BaPd2PGe (No. 99) by PBEsol -> elastic constant C33 127.9 GPa, elastic constant C44 52.11 GPa
Mg2SeS (No. 115) by PBEsol -> elastic constant C33 63.51 GPa, elastic constant C44 24.39 GPa, Poisson's ratio (Hill average) 0.358, longitudinal speed of sound in a polycrystal 5.221 km/s, transverse speed of sound in a polycrystal 2.453 km/s, elastic Debye temperature 283.9 K
wurtzite ZnTe (No. 186) by PBEsol -> elastic constant C33 101.1 GPa, elastic constant C44 19.68 GPa, Poisson's ratio (Hill average) 0.295, longitudinal speed of sound in a polycrystal 3.784 km/s, transverse speed of sound in a polycrystal 2.040 km/s, elastic Debye temperature 223.8 K; vs measured: ZnTe (F-43m): Poisson's ratio = 0.3 (isotropic average of measured elastic constants), longitudinal speed of sound = 3.8 km/s (298 K), Debye temperature = 223 K
LaScPb (I4/mmm) by r²SCAN -> elastic constant C33 115.6 GPa, elastic constant C44 19.98 GPa